First-principles data

At the PET-OMat-S (machine-learned potential) level, Ni$_{3}$Fe (Pmmn) (under biaxial strain of +1% in the (001) plane) shows a volume of 11.1 Å³/atom. When unstrained Ni3Fe (Pm-3m) is measured, the volume is 11.14 Å³/atom (diffraction).

According to CHGNet 0.3.0 (machine-learned potential), Nb5O12 (C2) (remark: doubtful: it relaxed to a cell whose proportions differ from the given one's by over 8%) has a volume of 16.7 Å³/atom.

According to r²SCAN, Sn3SiGe4 (P3m1) has a volume of 26.9 Å³/atom.

At the r²SCAN level, CuZnSTe (R3m) shows a volume of 22.1 Å³/atom.

According to DFT-LDA, GeBi$_{2}$Sb$_{2}$Te$_{7}$ (P-3m1) (under biaxial strain of +1% in the (0001) plane) has a volume of 31.4 Å³/atom.

According to PET-MAD-S 1.6 (machine-learned potential), Ir$_{2}$AgCuAl$_{12}$ (P3m1) (at 10 GPa) has a volume of 14.7 Å³/atom.

At the MACE-MPA-0 (machine-learned potential) level, YAlO3 (Cm) shows a volume of 12.9 Å³/atom. Experiment gives YAlO3 (P63/mmc) a volume of 12.34 Å³/atom (diffraction).

According to r²SCAN, rock-salt VC (Fm-3m) (-2% biaxial strain in the (001) plane) has a volume of 8.6 Å³/atom. Experimentally, unstrained VC (Fm-3m) has a volume of 9.14 Å³/atom (diffraction).

According to TPSS, In3NPAs (Cm) (+1.6% uniaxial strain along [001]) has a volume of 23.2 Å³/atom.

According to WC, cubic GeTe (Fm-3m) has a volume of 26.5 Å³/atom. Experimentally, it has a volume of 27.27 Å³/atom (diffraction).

At the GGA-PBE level, B27 FeB (under biaxial strain of -1.5% in the (001) plane) shows a volume of 7.9 Å³/atom. Measurements on unstrained FeB (Pnma) find a volume of 8.23 Å³/atom (300 K, diffraction).

According to rev-vdW-DF2, WSbCl (P-6m2) (at 1 GPa) has a volume of 20.4 Å³/atom.

According to MACE-MPA-0 (machine-learned potential), rocksalt TiC (at 7.5 GPa) has a volume of 9.9 Å³/atom. When TiC (Fm-3m) at ambient pressure is measured, the volume is 10.13 Å³/atom (diffraction).

At the SevenNet-l3i5 (machine-learned potential) level, MnFeV$_{2}$O$_{7}$ (C2) shows a volume of 13.1 Å³/atom.

According to PBE+D3(BJ), ordered InSe$_{0.25}$S$_{0.75}$ (P3m1) has a volume of 27.1 Å³/atom.

At the EAM (force field) level, FeCoNi$_{2}$ (I-4m2) shows a volume of 11.1 Å³/atom.

At the EAM (force field) level, Fe$_{3}$CoPt$_{4}$Ag$_{4}$ (Pmm2) shows a volume of 14.2 Å³/atom.

At the GGA-PBEsol level, cubic Laves phase YCo$_{2}$ (Fd-3m) shows a volume of 14.6 Å³/atom. Measurements on it find a volume of 15.65 Å³/atom (diffraction).

At the PBE+D3 level, PbGeCS (P3m1) shows a volume of 20.8 Å³/atom.

According to MACE-MPA-0 (machine-learned potential), CsAuSe (Cmcm) has a volume of 38.8 Å³/atom. In the lab, CsAuSe (Cmcm) shows a volume of 35.34 Å³/atom (diffraction).

According to GGA-PBE, La$_{2}$Co$_{2}$Pt$_{4}$P$_{3}$ (I4$_{1}$/amd) has a volume of 17.5 Å³/atom.

According to GGA-PBEsol, Mg$_{2}$LaPd$_{9}$ (R-3m) has a volume of 17.2 Å³/atom.

According to GGA-PBEsol, WTeO$_{6}$ (P4/mmm) (at 10 GPa) has a volume of 13.0 Å³/atom.

At the SevenNet-l3i5 (machine-learned potential) level, HfVO$_{4}$ (P-42$_{1}$m) shows a volume of 11.5 Å³/atom.